* Nb2MoZn (P4/mmm), (110) surface, 11.5 Å film: r2SCAN calculated bandgap energy 0.00 eV
* Ca<sub>2</sub>RuH<sub>6</sub>(111) surface (Fm-3m), 8.2 Å film: PBEsol calculated bandgap energy 2.49 eV
* Ti<sub>2</sub>NbSi<sub>6</sub> (C222): HSE06 calculated bandgap energy 0.00 eV
* ZrSnPtS<sub>6</sub> (Cm): r2SCAN+rVV10 calculated bandgap energy 1.38 eV
* MgIr<sub>4</sub>, slab cut parallel to the (110) plane, about 13 Å thick ({210} on the underlying cubic axes), with Ru for the outermost Ir: HSE06 calculated bandgap energy 0.00 eV
* scheelite-type LuVO<sub>4</sub>(101) surface (I4<sub>1</sub>/a), 13.5 Å film: HSE06 calculated bandgap energy 4.52 eV [measured: bulk LuVO4 (I41/amd): band gap = 3.8 eV (single crystal)]
* NbSnTe3Se (Pm): PBEsol+DMFT calculated bandgap energy 0.00 eV
* Ti2CoNi3Al10 (Amm2): HSE06 calculated bandgap energy 0.00 eV
* CuCo<sub>2</sub>As<sub>2</sub>O<sub>8</sub>(001) surface (P-1), 12.4 Å film: PBEsol calculated bandgap energy 0.00 eV
* Ti<sub>8</sub>Al (I4/mmm): r2SCAN calculated bandgap energy 0.00 eV
* CsLaTe<sub>2</sub>(11-20) surface (R3m), 7.0 Å film: r2SCAN calculated bandgap energy 1.61 eV
* MoCo<sub>3</sub>Si<sub>5</sub>(11-20) surface (P3m1), 7.5 Å film: r2SCAN+rVV10 calculated bandgap energy 0.00 eV
* Cs2PbCd2Se4 (C2/m): LDA calculated bandgap energy 1.28 eV
* rutile-type SiO<sub>2</sub>(100) surface, 8.4 Å film: HSEsol calculated bandgap energy 6.76 eV [measured: bulk SiO2 (P42/mnm): optical gap = 8.75 eV (single crystal, 290 K, optical absorption threshold)]
* ZnCd2Hg2Se2Te3 (Cm): PBEsol calculated bandgap energy 0.00 eV
* Y<sub>8</sub>IrZn<sub>2</sub>(110) surface (C2/m), 4.8 Å film: HSE06 calculated bandgap energy 0.00 eV